hafnium germanate [I4̄m2] by DFT-LDA -> atomic volume 12 Å3/atom [lab value: HfGeO4 (I41/a): volume 10.34 Å³/atom (diffraction)]
hcp cobalt [P6₃/mmc] by revPBE -> atomic volume 11 Å3/atom [lab value: volume 11.08 Å³/atom (diffraction)]